First-principles data

| crystal | space group | case | functional | result | measured |
|---|---|---|---|---|---|
| orthorhombic CdYCsSe$_{3}$ | No. 63 | at the r2SCAN+rVV10 geometry | G₀W₀@r²SCAN, plus r²SCAN's shift by spin-orbit coupling | theoretical band gap 3.64 eV | optical gap = 2.54 eV (for light along the 11.1 Å axis, at an unstated temperature, by optical absorption, on a single crystal) |
| Na3WO4Cl | P4/nmm | - | HSE06, corrected for spin-orbit coupling | theoretical least direct gap 6.28 eV | - |
| rhombohedral boron carbide | - | - | r²SCANh | volume 7.3 Å³/atom | - |
| pyrope (Al$_{2}$Mg$_{3}$Si$_{3}$O$_{12}$) | - | using the r²SCAN-relaxed structure | B3LYP | theoretical least direct gap 7.57 eV | band gap = 8.7 eV (pyrope, 300 K, normal-incidence specular reflectance) |